Calculated properties

compound; symmetry; case; functional; remark; result; experimental value
kappa-Hf₉Mo₄Ge; -; -; r2SCAN; -; bulk modulus 144 GPa; -
(011̄1)-oriented AgAu₂ surface; P3̄m1; -; r2SCAN; -; work function 4.88 eV; -
BiAu17Al18S36; Amm2; -; B3LYP; -; volume 20.5 Å³/atom; -
Zn₂SbBr₂; P2₁; -; r2SCAN; -; "shear modulus 18 GPa; Young's modulus 44 GPa"; -
Cd2SiO4; Fd-3m; -; HSE06; -; magnetic moment 0.00 μB/atom; -
ZnGaGeAs₃; C222₁; -; r2SCAN+rVV10; -; volume 22.3 Å³/atom; -
Pd5Ge2; C2/c; (11-2) surface; r2SCAN; -; surface energy 1.19 J/m2; -
Bi₃SbS₆; Pm; -; HSE06; -; computed least direct gap 1.61 eV; -
(010)-oriented Bi₅Ti₂Ta₁₅Nb₂O₅₄ surface; P1; -; r2SCAN; perhaps lowered by a distortion; surface energy 0.94 J/m2; -
HgGa₂SnP₄; I4̄; -; r2SCAN+rVV10; -; computed least direct gap 0.89 eV; -
Tl2Ge2S3; R-3m; -; vdW-DF3-opt2; -; formation energy -0.32 eV/atom; -
TmTcN₂; Pnma; -; r2SCAN; 4f moments left out; magnetic moment 0.00 μB/atom; -
chalcopyrite AgGaS₂; I4̄2d; -; HSE06+D3; -; formation energy -0.63 eV/atom; formation enthalpy -302.8 kJ/mol (298 K, EMF)
MoZn₄In₇Sn₄Sb₁₅I; P1; -; a learned potential, harmonic, on a structure that the potential relaxed and DFT didn't; -; "lowest optical phonon at Γ (negative if imaginary) by a learned potential 30 cm⁻¹; highest phonon at Γ without the LO shift by a learned potential 223 cm⁻¹; lowest phonon among the waves that double the cell (negative if imaginary) by a learned potential 20 cm⁻¹; most imaginary phonon (negative, or 0 if there is none) by a learned potential 0 cm⁻¹; top of the phonon spectrum by a learned potential 224 cm⁻¹; mean phonon frequency by a learned potential 122 cm⁻¹"; -
Sr₂SnGe₃(PO₄)₆; P1̄; -; r2SCANh; -; formation energy -2.38 eV/atom; -
(100)-oriented Ba₂Ca(O₂)₃ surface; C2/c; -; r2SCAN; -; ionization potential 4.19 eV; -
TiTa₃Si₂; P2₁/m; -; r2SCAN; -; bulk modulus 197 GPa; -
W₄Mo₄Re₃Si₂₂; Cm; -; r2SCAN; -; volume 13.3 Å³/atom; -
Al2TiN2; P-6m2; -; r2SCAN; -; magnetic moment 0.00 μB/atom; -
SmZnAsO; P4/nmm; -; G₀W₀@r2SCAN; 4f levels left out; "least direct gap by G0W0 from r2SCAN 1.96 eV; excess of the least direct gap over the band gap by G0W0 from r2SCAN 0.02 eV"; band gap 1.9 eV (optical)
Mg10In2O13; P-1; -; r2SCAN; -; volume 10.2 Å³/atom; -
NaHg₂InS₄; I4̄2m; -; G0W0 with spin-orbit coupling; -; computed band gap 1.76 eV; -
NaGe₁₀MoTe₈Se₄; P3m1; -; r2SCAN+rVV10; -; "largest atomic moment 2.06 μB; magnetisation 0.06 T; lead of parallel spins over the best other order 2 meV per magnetic atom"; -
BaLaHOF2; P4/nmm; -; G₀W₀@r2SCAN, before the exciton; -; computed band gap by G0W0, before the exciton 4.56 eV; -